{"compound": "rhombohedral LaAlO3", "space_group": "R-3c, rhombohedral", "method": "PBE0", "calculated energy gap [eV]": 6.29, "observed": "band gap = 5.6 eV (single crystal, optical measurement)"}
{"compound": "hexagonal GaP", "system": "In_Ga center, site fraction 1/18", "method": "DFT (PBEsol)", "unit-cell edge length a [Å]": 3.848, "unit cell dimension c [Å]": 6.343, "average distance from the impurity site to the 4 nearest atoms [Å]": 2.497, "change in cell volume per atom [%]": 1.360}
{"compound": "TaCo2Cu", "space_group": "P3m1", "system": "(11-20) surface, 5.3 Å film", "method": "PET-OMat-S (machine-learned potential)", "specific surface energy [J/m^2]": 1.56}
{"compound": "HfZrC2(10-10) surface", "space_group": "R-3m, rhombohedral", "system": "3.8 Å thick layer", "method": "DFT (PBEsol)", "specific surface energy [J/m^2]": 3.02}
{"compound": "NaLiNb2O6", "space_group": "R3, rhombohedral", "method": "HSE06@PBE", "calculated energy gap [eV]": 5.07}
{"compound": "Nb4As3P", "space_group": "Cm", "system": "(010) surface, 6.8 Å film", "method": "r2SCAN meta-GGA", "average nearest-neighbor distance [Å]": 2.550, "separation of the film's two opposite outermost atomic planes [Å]": 5.790, "closest atom–atom distance [Å]": 2.438}
{"compound": "AlN", "system": "two-dimensional crystal", "method": "SCAN", "IP [eV]": 5.57}
{"compound": "rutile HfO2", "system": "v_Hf⁰ center, cell size N_atoms = 24", "method": "revPBE", "total spin moment per cell [Bohr magnetons]": 3.994, "maximum local spin moment [Bohr magnetons]": 0.422}
{"compound": "PbBr2", "space_group": "P42/mnm", "system": "(100) surface, 7.0 Å film", "method": "DFT (PBEsol)", "specific surface energy [J/m^2]": 0.12}
{"compound": "NiBr2", "system": "S_Br center in a sheet, site fraction 1/24", "method": "DFT (PBEsol)", "total spin moment per cell [Bohr magnetons]": 23, "maximum local spin moment [Bohr magnetons]": 1.354}
{"compound": "PdF4(100) surface", "space_group": "I41md, tetragonal", "system": "9.9 Å thick layer", "method": "SevenNet-0 (machine-learned potential)", "specific surface energy [J/m^2]": 0.30}
{"compound": "AgBiO2", "space_group": "R-3m, rhombohedral", "method": "PBE+D3", "volume per atom [Å³/atom]": 18.8}
{"compound": "BaSrO2", "space_group": "P4/mmm", "system": "(110) surface, 5.4 Å film", "method": "DFT (PBE)", "IP [eV]": 2.86}
{"compound": "Mg2CdZnO4", "space_group": "P4mm, tetragonal", "method": "DFT (PBEsol)", "calculated energy gap [eV]": 0.57}
{"compound": "Zn3GeO4", "space_group": "R3m, rhombohedral", "method": "DFT (PBE)", "unit-cell edge length a [Å]": 3.392, "unit cell dimension c [Å]": 30.82, "density [g/cm³]": 5.398, "average nearest-neighbor distance [Å]": 2.002, "closest atom–atom distance [Å]": 1.983}
{"compound": "TaNb3Co8", "space_group": "R3m, rhombohedral", "method": "SevenNet-0 (machine-learned potential)", "G_VRH [GPa]": 53.60, "modulus of elasticity (Hill average) [GPa]": 147.8, "elastic constant C11 [GPa]": 280.2, "elastic constant C12 [GPa]": 167.4, "elastic constant C13 [GPa]": 159.8, "elastic constant C33 [GPa]": 287.4}
{"compound": "Al2GaPAs2", "space_group": "Imm2", "system": "(100) surface, 9.9 Å film", "method": "DFT (PBEsol)", "average nearest-neighbor distance [Å]": 2.394, "separation of the film's two opposite outermost atomic planes [Å]": 8.460, "closest atom–atom distance [Å]": 2.326}
{"compound": "Hf2Ag(100) surface", "space_group": "I4/mmm, tetragonal", "system": "6.4 Å thick layer", "method": "DFT (PBEsol)", "remark": "doubtful: it includes the strain energy of another functional's geometry", "specific surface energy [J/m^2]": 2.22}
{"compound": "orthorhombic PtSi", "space_group": "Pnma", "system": "(100) surface, 11.2 Å film", "method": "optB88-vdW", "remark": "doubtful: it includes the strain energy of another functional's geometry", "specific surface energy [J/m^2]": 1.67}
{"compound": "Y2ScInN4", "space_group": "R3m, rhombohedral", "system": "Sc_In⁰ center, cell size N_atoms = 32", "method": "DFT (PBEsol)", "avg. 1NN radial relaxation around the defect (+ outward, − inward) [Å]": -0.049, "largest displacement magnitude among host-lattice atoms [Å]": 0.059}
{"compound": "monoclinic LiBO2", "method": "r2SCAN meta-GGA", "calculated energy gap [eV]": 6.36, "observed": "optical gap = 7.56 eV (vacuum-UV transmission cutoff)"}
{"compound": "PbZnSSe(10-10) surface", "space_group": "P63mc, hexagonal", "system": "3.4 Å thick layer", "method": "HSE06@PBE", "calculated energy gap [eV]": 2.18}
{"compound": "Cd3MgSe4", "space_group": "R-3m, rhombohedral", "system": "v_Se⁰ center (next to 6 Cd), 32-atom cell, chemical potentials of the pure elements", "method": "SevenNet-l3i5 (machine-learned potential)", "ΔEf [eV]": 1.57}
{"compound": "vacancy-ordered double perovskite Cs2PbCl6(111) surface", "space_group": "Fm-3m, cubic", "system": "6.3 Å thick layer", "method": "PBE0@PBE", "calculated energy gap [eV]": 3.53}
{"compound": "Ga2AlAs3", "space_group": "I-4m2, tetragonal", "system": "Cu_i⁰ center, +1% biaxial (001) strain, 30-atom supercell, elemental reference states", "method": "DFT (PBEsol)", "remark": "doubtful: it includes the strain energy of another functional's geometry", "ΔEf [eV]": 1.54}
{"compound": "HfTiN2", "space_group": "P4/mmm, tetragonal", "method": "DFT (PBEsol)", "elastic-constant Debye temperature TD [K]": 643.1}
{"compound": "Hf4Nb2CN5", "space_group": "P3m1, trigonal", "method": "r2SCAN meta-GGA", "electronic DOS in a window of about ±0.4 eV centered on the Fermi energy [states/eV per atom]": 0.283}
{"compound": "NiTi2", "system": "(111) slab, ≈10 Å thick, Ti → W substitution at the outermost Ti sites", "method": "SCAN", "electronic DOS in a window of about ±0.2 eV centered on the Fermi energy [states/eV per atom]": 1.082}
{"compound": "beta-Ga2O3", "space_group": "C2/m, monoclinic", "system": "P_O center (site 1 of 3), site fraction 1/18", "method": "DFT (PBE)", "substitutional energy [eV]": 5.75}
{"compound": "Hf2NbTi2C5", "space_group": "Imm2, orthorhombic", "method": "DFT (PBEsol)", "E_f [eV per atom]": -0.89}
{"compound": "Ge5STe4(010) surface", "space_group": "Cm, monoclinic", "system": "8.3 Å thick layer", "method": "DFT (PBE)", "IP [eV]": 4.82}
{"compound": "LiCu2Sn(10-10) surface", "space_group": "P63/mmc, hexagonal", "system": "10.9 Å thick layer", "method": "DFT (PBE)", "specific surface energy [J/m^2]": 1.50}